First-principles data

V2AlC MAX phase, (10-10) biaxial strain, ε = -1.5%
functional: GGA-PBEsol
bulk resistivity at room temperature: 15 micro-ohm cm
observed: unstrained V2AlC (P63/mmc): resistivity = 25 μΩ cm (300 K)

TiTa2Nb5 (space group I4/mmm), on the lattice of TiTa2W5
functional: r²SCAN
bulk resistivity at room temperature: 22 micro-ohm cm

tetragonal Hf2Mo2C3 (space group I4/mmm)
functional: r²SCAN
bulk resistivity at room temperature: 38 micro-ohm cm

tetragonal ScGeSb (space group P4/nmm)
functional: r²SCAN
bulk resistivity at room temperature: 33 micro-ohm cm

YNi2B2C (space group I4/mmm), +2.4% biaxial strain in the (100) plane
functional: GGA-PBEsol
bulk resistivity at room temperature: 34 micro-ohm cm
observed: unstrained YNi2B2C (I4/mmm): resistivity = 50 μΩ cm (polycrystal, 300 K, four-probe)

Pt3IrSi2 (space group P-4m2)
functional: GGA-PBEsol
bulk resistivity at room temperature: 3 micro-ohm cm

orthorhombic Sc2Ni2Si (space group Immm)
functional: GGA-PBEsol
bulk resistivity at room temperature: 32 micro-ohm cm

orthorhombic BaLi3 (space group Pmmm)
functional: GGA-PBEsol
bulk resistivity at room temperature: 47 micro-ohm cm

Hf4Ga2CN (space group P-3m1)
functional: r²SCAN
bulk resistivity at room temperature: 30 micro-ohm cm

tetragonal Zr2Ru3In (space group P4/mmm), at the lattice parameters of Ta2Ru3In
functional: GGA-PBEsol
bulk resistivity at room temperature: 7 micro-ohm cm

hexagonal ordered Hf0.25Zr0.5Ti0.25N (space group P-6m2)
functional: GGA-PBEsol
bulk resistivity at room temperature: 17 micro-ohm cm

tetragonal CuNi4Al5 (space group P4/mmm)
functional: r²SCAN
bulk resistivity at room temperature: 7 micro-ohm cm

trigonal VWCN (space group P3m1), +1.6% axial strain in the [11-20] direction
functional: r²SCAN
remark: doubtful
bulk resistivity at room temperature: 25 micro-ohm cm

tetragonal AuCu5Sn2 (space group I4/mmm), at the lattice parameters of AuCu5Ga2
functional: r²SCAN
bulk resistivity at room temperature: 5 micro-ohm cm

rhombohedral LaHfN2 (space group R-3m)
functional: GGA-PBEsol
bulk resistivity at room temperature: 16 micro-ohm cm

orthorhombic CaAgGa2Si (space group Imm2), at the lattice parameters of CaCuGa2Si
functional: GGA-PBEsol
bulk resistivity at room temperature: 12 micro-ohm cm

cubic MgLa3O (space group Pm-3m)
functional: r²SCAN
bulk resistivity at room temperature: 26 micro-ohm cm

NbW (space group Cmmm)
functional: GGA-PBEsol
bulk resistivity at room temperature: 4 micro-ohm cm

tetragonal LuTiGe (space group P4/nmm)
functional: r²SCAN
bulk resistivity at room temperature: 42 micro-ohm cm

tetragonal SrRuSi3 (space group I4mm)
functional: GGA-PBEsol
bulk resistivity at room temperature: 28 micro-ohm cm

monoclinic ScNi2B2 (space group C2/c)
functional: GGA-PBEsol
bulk resistivity at room temperature: 83 micro-ohm cm

trigonal ScGa3Al2 (space group P-3m1), at the lattice parameters of YGa3Al2
functional: GGA-PBEsol
bulk resistivity at room temperature: 23 micro-ohm cm

cubic MoZn6 (space group Fm-3m)
functional: r²SCAN
bulk resistivity at room temperature: 55 micro-ohm cm

Ti2Nb2N3 (space group I4/mmm), on the lattice of Ti2Mo2N3
functional: r²SCAN
bulk resistivity at room temperature: 28 micro-ohm cm